r2SCAN meta-GGA gives P-site Te in Ti₂PBi [P6₃/mmc] (site fraction 1/8) a substitution energy of 1.92 eV. MACE-MPA-0+D3(BJ) (machine-learned potential) gives neutral antisite P on the As sublattice (site 2 of 2) in Ga₃PAs₂ [C222₁] (24 atoms per supercell, pure elements as reference) a defect formation energy of -0.08 eV. mBEEF predicts that Nb-site W in beta-diniobium carbide (site fraction 1/18) has a density of states within about 0.4 eV of the Fermi level of 0.417 states/eV per atom. DFT-LDA gives the (010) facet of Sn₅Se₆ [C2/m] (12.3 Å thick film) (remark: doubtful: it includes the strain energy of another functional's geometry) a surface energy of 0.68 J/m². HSE06 hybrid DFT predicts that the (100) surface of SrCuGaN [P4/nmm] (11.2 Å film) (remark: doubtful: it includes the strain energy of another functional's geometry) has a surface energy of 0.91 J/m². DFT (PBEsol) gives ordered AlP₀.₄As₀.₆ [C2] a hole mass (harmonic mean over directions) of 0.281 m_e, a shear modulus (Hill average) of 41.93 GPa, a Young's modulus (Hill average) of 106.7 GPa, a Poisson's ratio (Hill average) of 0.272 and a Vickers hardness (empirical estimate) of 6.331 GPa. SevenNet-0 (machine-learned potential) gives the (100) facet of RhCo₂Pt [I4̄m2] (5.5 Å thick film) a surface energy of 2.50 J/m². PET-MAD-S 1.6 (machine-learned potential) predicts that hexagonal close-packed tin has a volume of 27.1 Å³ per atom. Experiment gives Sn (I41/amd) a volume of 27.06 Å³/atom (298 K, diffraction).